Ca2RhPt3 [R-3m], sheared by +2.25% between the [1-100] and [0001] axes
functional: MS-B86bl
calculated bandgap energy: 0.00 eV

ScCdPt4 [F-43m]
functional: PBEsol
VRH Poisson's ratio: 0.326
polycrystalline P-wave velocity: 4.441 km s⁻¹
S-wave velocity of the polycrystalline material: 2.256 km s⁻¹
Debye temperature from elastic wave velocities: 292.2 K

wurtzite MgSe [P63mc]
functional: r2SCAN
lowest ω_opt(Γ) (< 0 if imaginary): 60.67 cm-1
average κ_L at 300 K: 25.22 W m⁻¹ K⁻¹
lattice contribution to the thermal conductivity normal to the c axis at 300 K: 23.98 W m⁻¹ K⁻¹
κ_ph ∥ c at 300 K: 27.69 W m⁻¹ K⁻¹
direction-averaged lattice contribution to the thermal conductivity at 300 K with every element isotopically pure: 27.96 W m⁻¹ K⁻¹

La5YAu4Li2 [I4mm]
functional: LDA
remark: doubtful: it includes the strain energy of another functional's geometry
heat of formation: -0.45 eV atom⁻¹

MnAlSn [Pnma], -0.8% biaxial strain in the (001) plane
functional: HSE06
lowest ω_opt(Γ) (< 0 if imaginary): 102.7 cm-1

Ag2CaCl4 [C2/m]
functional: r²SCAN+D3(BJ)
lowest ω_opt(Γ) (< 0 if imaginary): 30.97 cm-1
⟨ε_∞⟩: 3.317
mean long-wavelength refractive index: 1.821

Ga8P3As4Sb [Pm]
functional: GW (G₀W₀@r²SCAN)
calculated bandgap energy: 1.24 eV

In4PAs2Sb [P-4m2]
functional: HSE06
calculated smallest direct gap: 0.346 eV
directional harmonic mean hole mass ⟨1/m_h*⟩⁻¹: 0.066 m0
Hill-averaged shear modulus G_H: 29.00 GPa
Young's modulus (Voigt–Reuss–Hill average): 74.27 GPa
elastic stiffness c11: 101.8 GPa
elastic stiffness c12: 24.68 GPa

Cs3RbSe2 [P-4m2]
functional: PBEsol+D3(BJ)
remark: doubtful: it includes the strain energy of another functional's geometry
heat of formation: -1.10 eV atom⁻¹

NbWRu6Si4 [I4/mmm]
functional: HSE06
calculated bandgap energy: 0.00 eV

CdZnS2 [Pmn21]
functional: HSE03
calculated smallest direct gap: 2.387 eV

AgZn2AlS2O2 [Fmm2]
functional: PBEsol
heat of formation: -1.15 eV atom⁻¹

BaSrGe [F-43m]
functional: PET-OMAD-S (machine-learned potential)
remark: without LO-TO splitting
highest-frequency Γ mode without LO–TO splitting: 113 cm-1

Al2PSb [Cm]
functional: r²SCAN+D3(BJ)
calculated smallest direct gap: 1.184 eV

Ba2SrMgS4 [Cmmm]
functional: LDA
remark: doubtful
directional harmonic mean hole mass ⟨1/m_h*⟩⁻¹: 0.575 m0

rhombohedral graphite (C), pressurized to 3 GPa
functional: optB88-vdW
cell volume per atom: 8.3 Å³/atom
expt.: C (R-3m) at ambient pressure: volume 8.74 Å³/atom (diffraction)